Computed values

Compound	Space group	observed	Method	Remark	Result
Mn₃Co	No. 221	-	DFT-HSE06	doubtful	avg. Fermi velocity vF 5.312 10⁵ m/s
β-indium monoselenide	No. 194	band gap 1.34 eV (as the energy of the lowest free exciton, at 17 K, by optical absorption, on a single crystal)	HSE06+D3	-	theoretical Eg^dir 1.276 eV
Sc₃CoIn₂	No. 123	-	DFT-PBEsol	-	bulk modulus B 86 GPa
InGa₂SbAs₄	No. 25	-	AM05	doubtful: it includes the strain energy of another functional's geometry	formation enthalpy -0.04 eV/atom